Simulation summary

Task: estimate the Tersoff (force field) result for β-quartz SiO₂ (-0.5% uniaxial strain along [11-20]).
Answer: average volume per atom 14.3 Å³/atom
In experiments on unstrained SiO2 (P6222), the volume is 13.23 Å³/atom (diffraction).

Task: estimate the DFT (PBE) result for CdS (#186).
Answer: electron effective mass m* 0.12 m0
Measurements on CdS (wurtzite, zincblende) find an electron mass of 0.21 m_e (300 K).

Q: What does SevenNet-l3i5 (machine-learned potential) give for CaCuH₃ (#221)?
A: The formation enthalpy is -0.31 eV per atom.

Q: What does DFT (PBEsol) give for BaSrTi₂O₆ (#123) (+1.5% biaxial strain in the (001) plane)?
A: The electron effective mass m* is 0.57 m0.

Task: estimate the DFT (PBE) result for NbCrAlC (P63mc).
Answer: density ρ 5.906 g/cm³, mean distance to the closest neighbouring atom 2.205 angstrom, unit cell dimension a 3.003 angstrom, c-axis length 13.24 angstrom and average distance from the Nb site to its 3 nearest neighbors 2.179 angstrom

Q: What does GFN1-xTB (tight binding) give for 2H-WSe₂ (#194) (at 6 GPa)?
A: The average volume per atom is 17.3 Å³/atom.
Measurements on WSe2 (P63/mmc) at ambient pressure find a volume of 20.26 Å³/atom (diffraction).

Q: What does DFT (PBE) give for Pb₂ZrTiO₆ (#99) (-1% uniaxial strain along [110])?
A: The average transverse strain is 0.950 %.

Task: estimate the DFT (PBEsol) result for TaNbN₂ (#38) (Amm2 order with 42% unlike pairs).
Answer: formation enthalpy -1.37 eV per atom

Q: What does DFT (PBEsol) give for Sr₂CeWS₆ (#123)?
A: The density of states within about 0.2 eV of the Fermi energy is 0.474 states/eV per atom and the spin polarization ratio near the Fermi energy is -0.15 %.

Q: What does PBE0@PBE give for BaH2 (Pnma)?
A: The calculated minimum direct band gap is 5.118 eV.

Task: estimate the DFT-LDA result for Mn₂HgSn (#47) (+4.5% biaxial strain in the (100) plane).
Answer: density of states within about 0.4 eV of the Fermi energy 0.691 states/eV per atom and maximum spin magnetic moment on a single atom 3.932 μB

Q: What does DFT (PBEsol) give for TlAlSb₂ (#115)?
A: The unit cell dimension a is 4.521 angstrom, the c-axis length is 6.417 angstrom, the density ρ is 6.013 g/cm³, the mean distance to the closest neighbouring atom is 2.734 angstrom, the distance from thallium to the closest atom in its first coordination shell is 2.855 angstrom and the maximum first-shell Tl–neighbour separation r_max is 2.855 angstrom.

Q: What does HSE06@PBE give for Al₄P₂AsSb (#111)?
A: The calculated bandgap energy is 1.20 eV.

Task: estimate the PBE+D3(BJ) result for Sb₄Se₃Te₃ (#31) (+1% biaxial strain in the (010) plane).
Answer: maximum first-shell Sb–neighbour separation r_max 3.497 angstrom and lattice strain perpendicular to the (010) planes -0.945 %

Q: What does SevenNet-0 (machine-learned potential) give for HgSnSeTe (#46)?
A: The compression modulus is 19 GPa.

Task: estimate the r2SCAN meta-GGA result for rock-salt SrS (remark: without LO-TO splitting).
Answer: top zone-centre optical mode 185 cm⁻¹
When it is measured, the zone-centre TO phonon is 194 cm⁻¹ (NaCl type).

Q: What does PBE+D3(BJ) give for SnSe₂ (#205)?
A: The relative energy (octahedral 1T polymorph taken as zero) is 199.7 meV atom⁻¹.

Q: What does DFT (PBEsol) give for SnSiO4 (F-43m)?
A: The VRH Poisson's ratio is 0.405, the vL (polycrystal) is 7.305 km/s, the polycrystalline shear wave velocity is 2.920 km/s and the elastic-constant Debye temperature TD is 349.2 K.

Task: estimate the GFN1-xTB (tight binding) result for wurtzite GaAs.
Answer: average volume per atom 24.1 Å³/atom
In the lab, GaAs (F-43m) shows a volume of 22.59 Å³/atom (diffraction).

Task: estimate the rev-vdW-DF2 result for Sn₄SSe₃ (#6) (remark: doubtful).
Answer: unit cell dimension a 4.462 angstrom

Q: What does DFT (PBEsol) give for Sc₂InGaO₆ (#164) (-1% biaxial strain in the (0001) plane)?
A: The static dielectric constant ε0 is 25.9.

Q: What does DFT (PBEsol) give for Ca₂ZnGe₃H₂ (#6) (remark: doubtful: it includes the strain energy of another functional's geometry)?
A: The formation enthalpy is -0.40 eV per atom.

Task: estimate the DFT (PBEsol) result for Nb.
Answer: compression modulus 186 GPa
As measured, Nb (Im-3m) has a bulk modulus of 170.2 GPa (bcc).

Q: What does DFT (PBEsol) give for Li₄In₂GaAs (#166) (remark: doubtful)?
A: The density of states within about 0.2 eV of the Fermi energy is 0.305 states/eV per atom.